First-principles data

Crystal	Space group	System	expt.	Functional	Cell volume per atom [A^3/atom]
geikielite (TiMgO₃)	-	ε_[11̄00] = -1.2%, uniaxial	unstrained TiMgO3 (R-3): volume 10.26 Å³/atom (diffraction)	AM05	10
In₃AlBa₂Se₄Te₄	Pm	-	-	DFT-r2SCAN	35
GaAl₂In₂P₄As	Imm2	-	-	DFT-PBEsol	23
Lu₂S₃	R3̄	-	-	r2SCAN+rVV10	24
Sc6Zn2AlIn3	I4mm	-	-	DFT-PBEsol	20
Al₂GaSc₃N₆	P3m1	-	-	MACE-MPA-0 (machine-learned potential)	13
stannite SnZnCu₂S₄	-	-	SnZnCu2S4 (I-4): volume 20.02 Å³/atom (293 K, diffraction)	optB88-vdW	21
CaMg₃	P6₃/mmc	-	-	r2SCAN+SOC	27
Ga₂BeTe₃Se	P1	-	-	B3LYP+SOC	29
WSTe	P3̄m1	+0.8% biaxial strain parallel to (0001)	-	rev-vdW-DF2	22
AlPd₂Fe₂	R3̄m	-	-	r2SCAN+rVV10	13
Sn₂CdPbSe₄	P2/m	ε_[100] = +1.5%, uniaxial	-	DFT-HSE06	27
BiZnS₂Cl	C2/m	-	-	DFT-PBEsol	21
two-layer pseudowollastonite (CaSiO₃)	-	ε_[001] = -1.2%, uniaxial	unstrained CaSiO3 (C2/c): volume 13.27 Å³/atom (diffraction)	DFT-r2SCAN	13
NbTaN₂	Fmmm	-	-	DFT-r2SCAN	13
ZnLaPO	R3̄m	ε_[112̄0] = -1.5%, uniaxial	-	DFT-HSE06	18